Mg2GeZnO4 (P4/mmm) / MACE-MPA-0 (machine-learned potential) (remark: without LO-TO splitting) / highest-frequency Γ mode without LO–TO splitting: 367 cm^-1
TaCrO4 (Cmcm) / SevenNet-0 (machine-learned potential) (remark: without LO-TO splitting) / highest-frequency Γ mode without LO–TO splitting: 923 cm^-1
wurtzite GaAs (P63mc) / DFT (LDA) (remark: without LO-TO splitting) / highest-frequency Γ mode without LO–TO splitting: 275 cm^-1; vs observed: GaAs (P63mc): highest zone-centre phonon = 267 cm⁻¹ (nanostructure, Raman scattering at room temperature)
ordered W0.5Mo0.5S2, sheet, under an in-plane biaxial strain of +1% / PET-OMat-S (machine-learned potential) (remark: without LO-TO splitting) / highest-frequency Γ mode without LO–TO splitting: 443 cm^-1
delafossite CuInO2 (R-3m), -3% biaxial strain in the (0001) plane, other dimensions held / PET-OMat-S (machine-learned potential) (remark: without LO-TO splitting) / highest-frequency Γ mode without LO–TO splitting: 672 cm^-1; vs observed: unstrained CuInO2 (3-layer polytype, R-3m): highest zone-centre phonon = 678 cm⁻¹ (powder, Raman)
Sn2YKO6 (Fm-3m) / DFT-PBEsol (remark: without LO-TO splitting) / highest-frequency Γ mode without LO–TO splitting: 850 cm^-1
PtZrSi (Pnma) / MACE-MPA-0 (machine-learned potential) (remark: without LO-TO splitting) / highest-frequency Γ mode without LO–TO splitting: 335 cm^-1
TaAlO4 (Cmmm), sheared by +5.4% between the [100] and [001] axes / WC (remark: without LO-TO splitting) / highest-frequency Γ mode without LO–TO splitting: 849 cm^-1
TiZrHfO6 (P3m1) / MACE-MPA-0 (machine-learned potential) (remark: without LO-TO splitting) / highest-frequency Γ mode without LO–TO splitting: 632 cm^-1
Ni2Pd3Co (Amm2) / EAM (force field) (remark: without LO-TO splitting) / highest-frequency Γ mode without LO–TO splitting: 242 cm^-1
wurtzite AlN (P63mc), at 9 GPa / r²SCAN+D4 (remark: without LO-TO splitting) / highest-frequency Γ mode without LO–TO splitting: 778 cm^-1; vs observed: AlN (F-43m): highest zone-centre phonon = 646 cm⁻¹ (film, infrared spectroscopic ellipsometry)
B2NP (R3m), -1% biaxial strain in the (0001) plane / PET-MAD-S 1.6 (machine-learned potential) (remark: without LO-TO splitting) / highest-frequency Γ mode without LO–TO splitting: 1009 cm^-1
GaIn2Cu3O6 (P-3m1) / DFT-PBEsol (remark: without LO-TO splitting) / highest-frequency Γ mode without LO–TO splitting: 718 cm^-1
ordered CoPdGe0.5Si1.5 (Pm) / PET-OMat-S (machine-learned potential) (remark: without LO-TO splitting) / highest-frequency Γ mode without LO–TO splitting: 392 cm^-1
antiperovskite La3InN (Pm-3m), -3% biaxial strain in the (001) plane / MACE-MPA-0 (machine-learned potential) (remark: without LO-TO splitting) / highest-frequency Γ mode without LO–TO splitting: 229 cm^-1
Pt6GaPb (P4/mmm) / PET-OMAD-S (machine-learned potential) (remark: without LO-TO splitting) / highest-frequency Γ mode without LO–TO splitting: 186 cm^-1